wurtzite AlN(11-20) surface, 6.2 Å film by DFT (LDA) -> ionization energy 6.08 eV; vs observed: AlN (P63mc): ionisation energy = 9.5 eV (air-exposed epitaxial film, unchanged after sputter and anneal, synchrotron ARUPS)
CuPt-ordered Ga2PAs (R3m), (11-20) surface, 9.8 Å film by HSE06@PBE -> ionization energy 5.48 eV
ordered GeS0.5Se0.5 (P21/m), 2D sheet, 3 layers by r2SCAN+rVV10 -> ionization energy 4.90 eV; vs observed: GeS0.5Se0.5 (alloy, Pnma): ionisation energy = 5.6 eV (XPS)
TaYO4(100) surface (I-4m2), 8.0 Å film by HSE06@PBE -> ionization energy 7.79 eV
Li4NCl(11-20) surface (R-3m), 5.4 Å film by DFT (r2SCAN) -> ionization energy 3.03 eV
Ga2AlAs2Sb (P3m1), (11-20) surface, 6.2 Å film by hybrid DFT (HSE06) -> ionization energy 5.43 eV
Bi2O3(001) surface (P-421c), 5.5 Å film by r2SCAN+rVV10 -> ionization energy 6.71 eV
Si2GeSn (P3m1), (11-20) surface, 8.2 Å film, hydrogen-capped by HSEsol -> ionization energy 5.13 eV
MgO, slab model of the (001) surface, about 8 Å thick, with Cd for the outermost Mg by PBE+D3 -> ionization energy 2.77 eV
CuPt-ordered GaAs0.5Sb0.5(11-20) surface, 6.3 Å film by DFT-PBE -> ionization energy 4.72 eV
PtTeS, 2D sheet by HSE06@PBE -> ionization energy 5.06 eV
TiZnO2Cl2, 2D sheet by DFT-PBE (remark: doubtful) -> ionization energy 7.52 eV
ScBiSeTe2, 2D sheet by revTPSS -> ionization energy 5.42 eV
ScGe2SbSe5 (P3m1), 2D sheet, 1 layer by rev-vdW-DF2 (remark: doubtful) -> ionization energy 5.11 eV
NaYOS(11-20) surface (P3m1), 4.2 Å film by DFT (LDA) -> ionization energy 5.13 eV
InAgTe2 (P-421m), (100) surface, 7.3 Å film by r2SCAN+D3(BJ) -> ionization energy 5.34 eV
SnSi2 (Imm2), (010) surface, 12.3 Å film, hydrogen-capped by BLYP -> ionization energy 4.36 eV
ordered ZnS0.4Se0.4Te0.2(100) surface (I-4m2), 4.0 Å film by DFT-PBE -> ionization energy 5.21 eV
alpha-CsCl (Pm-3m), (110) surface, 8.6 Å film by revTPSS -> ionization energy 5.45 eV; vs observed: CsCl (Pm-3m): ionisation energy = 7.71 eV (photoelectric threshold)
AlGa2N3(11-20) surface (P3m1), 4.8 Å film by DFT-PBE -> ionization energy 5.39 eV
CaC2-I(110) surface, 13.5 Å film by DFT-PBEsol -> ionization energy 4.91 eV
MgSn3O4 (I4mm), sheet, 2 layers by PBEsol+D3 (remark: doubtful) -> ionization energy 4.04 eV
beta-Y2Si2O7(110) surface, 16.3 Å film by HSE06@PBE -> ionization energy 7.64 eV
t-ZrO2(100) surface, 7.2 Å film by WC -> ionization energy 6.00 eV